Calculated properties

At the HSE06 hybrid DFT level, Na₃Pu₃S₈Ta (R3̄m, No. 166) shows a calculated direct band gap of 0.85 eV.
At the r2SCAN meta-GGA level, KBa3BiO6 (R-3c) shows a calculated direct band gap of 2.37 eV and a calculated SOC-corrected band gap of 2.31 eV.
According to HSE06 hybrid DFT, F₈Na₂U (I4/mmm, No. 139) has a calculated direct band gap of 4.67 eV, a calculated SOC-corrected band gap of 4.47 eV and a calculated spin-orbit-corrected direct band-gap energy of 4.53 eV.
At the HSE06 hybrid DFT level, ClCsN (P2₁/c, No. 14) shows a calculated direct band gap of 5.44 eV and a calculated SOC-corrected band gap of 5.36 eV.
According to HSE06 hybrid DFT, Mg₄SeTe₃ (R3m, No. 160) has a calculated direct band gap of 2.84 eV, a calculated SOC-corrected band gap of 2.55 eV and a calculated spin-orbit-corrected direct band-gap energy of 2.55 eV.
According to HSE06 hybrid DFT, Mn₂O₁₄P₄Sr (P1̄, No. 2) has a calculated direct band gap of 3.18 eV.
According to HSE06 hybrid DFT, Ba₂CuO₆Rh (C2/m, No. 12) has a calculated direct band gap of 0.25 eV.
According to HSE06 hybrid DFT, CsI₆MgY (P312, No. 149) has a calculated direct band gap of 4.20 eV, a calculated SOC-corrected band gap of 3.83 eV and a calculated spin-orbit-corrected direct band-gap energy of 3.83 eV.
At the r2SCAN+rVV10 level, KRbTe₅ (Cm, No. 8) shows a calculated direct band gap of 0.56 eV and a calculated SOC-corrected band gap of 0.31 eV.
According to HSE06 hybrid DFT, In₂Mg₂S₄Se (P3̄m1, No. 164) has a calculated direct band gap of 1.34 eV, a calculated SOC-corrected band gap of 1.20 eV and a calculated spin-orbit-corrected direct band-gap energy of 1.20 eV.
At the HSE06 hybrid DFT level, potassium hydrogen oxalate (P2₁/c, No. 14) shows a calculated direct band gap of 4.74 eV and a calculated SOC-corrected band gap of 4.67 eV.
At the HSE06 hybrid DFT level, HfIrLi₄O₆ (C2, No. 5) shows a calculated direct band gap of 1.62 eV.
At the HSE06 hybrid DFT level, AgKS₂ (C2/c, No. 15) shows a calculated direct band gap of 2.47 eV and a calculated SOC-corrected band gap of 2.21 eV.
According to HSE06 hybrid DFT, Se₃Sn₂Sr (Pmc2₁, No. 26) has a calculated direct band gap of 0.69 eV, a calculated SOC-corrected band gap of 0.67 eV and a calculated spin-orbit-corrected direct band-gap energy of 0.67 eV.
Experimentally, CaMnO3 (Pnma) has a band gap of 1.55 eV (onset of optical conductivity) and an optical gap of 1.55 eV (at room temperature, from the onset of optical conductivity). At the GW (G₀W₀@r2SCAN) level, orthorhombic calcium manganite shows a calculated direct band gap of 2.27 eV, a calculated SOC-corrected band gap of 2.27 eV, a quasiparticle renormalization factor Z at the VBM of 0.69 and a quasiparticle renormalization factor Z at the CBM of 0.69.
At the HSE06 hybrid DFT level, N2SeS2O2 (C2/c) shows a calculated direct band gap of 2.35 eV and a calculated SOC-corrected band gap of 2.32 eV.